Calculated properties

crystal	symmetry	case	method	remark	result	lab value
Li6WO6	R-3, No. 148	-	DFT (PBE)	-	computed VBM–CBM gap 3.3 eV	-
Si2GeO6	C222, No. 21	-0.8% biaxial strain in the (001) plane	DFT (PBEsol)	-	ΔE vs. the undeformed cell 0.744 meV atom⁻¹; average in-plane normal stress (+ tensile, − compressive) -0.926 GPa	-
Lu2RuFeSi2	P-4m2, No. 115	-	PET-OMat-S (machine-learned potential)	-	volume per atom 18 Å3/atom	-
CuZnCr4O8	I-4m2	+3.6% biaxial strain in the (100) plane	DFT (PBEsol)	doubtful	average in-plane normal stress (+ tensile, − compressive) 9.147 GPa	-
Hg2STe	P3m1, No. 156	-	MACE-MPA-0 (machine-learned potential)	without LO-TO splitting	highest phonon wavenumber at q = 0 (without LO–TO splitting) 202 cm-1	-
rutile GeO2	-	-	DFT (PBEsol)	-	computed direct gap E_g,dir 1.560 eV	optical gap 5.35 eV (rutile, direct-allowed transition)
ZnCdTe2	P-4m2, No. 115	+3.6% biaxial strain in the (001) plane	DFT (LDA)	without LO-TO splitting	highest phonon wavenumber at q = 0 (without LO–TO splitting) 169 cm-1	-
B1 ScN	-	on the lattice of HfN	MACE-MPA-0 (machine-learned potential)	-	bulk elastic modulus 181 GPa	ScN (Fm-3m): bulk modulus 221 GPa (powder, synchrotron XRD in a diamond anvil cell to 53.9 GPa)
WMoS2Se2	P-6m2, No. 187	-	GFN1-xTB (tight binding)	-	bulk elastic modulus 54 GPa	-
KNaZn2F6	Fm-3m, No. 225	+1.5% uniaxial strain along [001]	DFT (PBE)	-	m_e* 0.45 m_0	-
NiAg2In	P3m1, No. 156	at 4 GPa	RPBE	-	volume per atom 17 Å3/atom	-
PtNiGeSi	Pm	-1.5% biaxial strain in the (010) plane, other dimensions held	DFT (PBE)	-	near-Fermi-level density of states (DOS, window half-width ≈ 0.2 eV) 0.347 states/eV per atom; ΔE vs. the undeformed cell 7.201 meV atom⁻¹; average in-plane normal stress (+ tensile, − compressive) -5.365 GPa	-
willemite-II Si3N4	I-43d	-	PBEsol+D3	-	computed VBM–CBM gap 3.8 eV	Si3N4 (amorphous): band gap 5.0 eV (stoichiometric)
PtPd3Ge4	Pm, No. 6	-	RPBE	-	near-Fermi-level density of states (DOS, window half-width ≈ 0.2 eV) 0.290 states/eV per atom	-
HfSiSe	P4/nmm	on the lattice of HfSiTe	PBE+D3(BJ)	-	near-Fermi-level density of states (DOS, window half-width ≈ 0.2 eV) 0.159 states/eV per atom; elastic modulus C11 169.9 GPa; elastic modulus C12 24.56 GPa; elastic modulus C13 7.74 GPa; elastic modulus C33 -22.30 GPa; elastic modulus C44 32.59 GPa	-
wurtzite AlSb	-	-	DFT (PBE)	-	a 4.394 Å; unit-cell parameter c 7.236 Å; density ρ 4.083 g/cm^3; average nearest-neighbor distance 2.696 Å	AlSb (F-43m): density 4.26 g/cm³ (300 K)
AlGaSb2	P-4m2, No. 115	-	PET-OMAD-S (machine-learned potential)	without LO-TO splitting	highest phonon wavenumber at q = 0 (without LO–TO splitting) 322 cm-1	-
Ge3Si3N8	Pm, No. 6	+1.5% uniaxial strain along [100]	DFT (PBE)	doubtful	hole eff. mass (directional harmonic avg.) 1.384 m_0	-
CuZr	Cm, No. 8	-1.5% biaxial strain in the (010) plane	DFT (PBE)	-	a 6.442 Å; cell length b 8.405 Å; unit-cell parameter c 5.279 Å; density ρ 7.416 g/cm^3; average nearest-neighbor distance 2.656 Å; minimum first-shell distance around Cu 2.578 Å	unstrained CuZr (amorphous, metallic glass): density 7.33 g/cm³
CuSnS2	P4mm	-	optB86b-vdW	-	near-Fermi-level density of states (DOS, window half-width ≈ 0.2 eV) 0.363 states/eV per atom; mean Fermi velocity ⟨v_F⟩ 5.834 10⁵ m/s	-
Si8C7Ge	Pm, No. 6	-	DFT (PBEsol)	-	near-Fermi-level density of states (DOS, window half-width ≈ 0.4 eV) 0.078 states/eV per atom	-
LiPdGa2	Fm-3m, No. 225	+0.8% biaxial strain in the (001) plane	AM05	-	near-Fermi-level density of states (DOS, window half-width ≈ 0.2 eV) 0.236 states/eV per atom; mean Fermi velocity ⟨v_F⟩ 10.48 10⁵ m/s; ΔE vs. the undeformed cell 0.336 meV atom⁻¹; average in-plane normal stress (+ tensile, − compressive) 0.395 GPa	-
Ba3In2O6	I4/mmm, No. 139	+1.2% uniaxial strain along [001]	hybrid DFT (HSE06)	-	computed direct gap E_g,dir 2.911 eV	-
Nb3S4	P63/m, No. 176	-	DFT (r2SCAN)	-	volume per atom 20 Å3/atom	-
In3AlSb4	Pm, No. 6	+1% uniaxial strain along [100]	SevenNet-l3i5 (machine-learned potential)	-	ΔE vs. the undeformed cell 0.398 meV atom⁻¹; uniaxial stress σ (positive in tension) 0.369 GPa	-
BaAuInAs2	P3m1, No. 156	+3% uniaxial strain along [0001], other dimensions held	DFT (PBEsol)	-	lowest zone-center optical phonon frequency (negative if imaginary) 38.25 cm-1	-
Ba3SrZr2O8	Amm2, No. 38	+3% uniaxial strain along [001]	rigid-ion Morse (force field)	-	ΔE vs. the undeformed cell 7.509 meV atom⁻¹; uniaxial stress σ (positive in tension) 4.528 GPa	-
CoCu	P63/mmc, No. 194	-	DFT (r2SCAN)	-	near-Fermi-level density of states (DOS, window half-width ≈ 0.2 eV) 0.532 states/eV per atom; mean Fermi velocity ⟨v_F⟩ 5.256 10⁵ m/s; spin polarization near E_F -46.45 %; largest local magnetic moment (spin contribution) 1.860 Bohr magnetons	-
SnGe2SiO8	Cmmm, No. 65	-0.5% uniaxial strain along [100]	DFT (LDA)	-	volume per atom 10 Å3/atom	-
Sr3BaHF7	Amm2, No. 38	-	SevenNet-0 (machine-learned potential)	-	bulk elastic modulus 55 GPa	-
BiVP2Br2	P-6m2, No. 187	-	r2SCAN+rVV10	-	near-Fermi-level density of states (DOS, window half-width ≈ 0.2 eV) 0.475 states/eV per atom	-
NaGaH4	P42/nmc, No. 137	-	MACE-MPA-0 (machine-learned potential)	without LO-TO splitting	highest phonon wavenumber at q = 0 (without LO–TO splitting) 1789 cm-1	-